DFT results

## CaMn4O9 (space group P4/n)
PBE+U results
atomic volume: 12.7 Å^3/atom

## Th3B2C3 (space group P2/m, no. 10), [001] axis strained uniaxially by +1%
PET-MAD-S 1.6 (machine-learned potential) results
atomic volume: 15.7 Å^3/atom

## ZrVW (space group Imma, no. 74)
GGA-PBE results
atomic volume: 17.6 Å^3/atom

## Ba3HfTi2O9 (space group Pmm2, no. 25)
SevenNet-l3i5 (machine-learned potential) results
atomic volume: 13.9 Å^3/atom

## AgAl4 (space group P-6m2)
PET-MAD-S 1.6 (machine-learned potential) results
atomic volume: 16.3 Å^3/atom

## InAlN2 (space group P3m1, no. 156)
r²SCAN results
atomic volume: 12.9 Å^3/atom

## W3Nb2 (space group I4/mmm, no. 139)
GGA-PBEsol results
atomic volume: 16.3 Å^3/atom

## Li2PdIn (space group F-43m, no. 216)
GGA-PBE results
atomic volume: 16.4 Å^3/atom

## Y3BAs4 (space group P3m1, no. 156), external pressure of 8 GPa
LDA results
atomic volume: 23.6 Å^3/atom

## 10H-ZnS (space group P63mc), started as P63mc
LDA results
atomic volume: 18.7 Å^3/atom
measured: volume 19.76 Å³/atom (10-layer polytype, diffraction)

## LaScO3 (space group I4/mcm, no. 140)
GGA-PBEsol results
atomic volume: 13.0 Å^3/atom
measured: LaScO3 (Pnma): volume 13.31 Å³/atom (diffraction)

## SrFI (space group P63/mmc, no. 194)
GGA-PBEsol results
atomic volume: 25.3 Å^3/atom

## HfW3Mo2N6 (space group P-3m1, no. 164), external pressure of 16 GPa
LDA results
atomic volume: 9.6 Å^3/atom

## Fe7Ge4 (space group P-6m2, no. 187)
r²SCAN results
remark: doubtful
atomic volume: 13.1 Å^3/atom

## CsCl-type VFe
GGA-PBEsol results
atomic volume: 11.4 Å^3/atom
measured: volume 12.32 Å³/atom (diffraction)

## In3GaP2As2 (space group Pmm2)
PET-MAD-S 1.6 (machine-learned potential) results
atomic volume: 25.6 Å^3/atom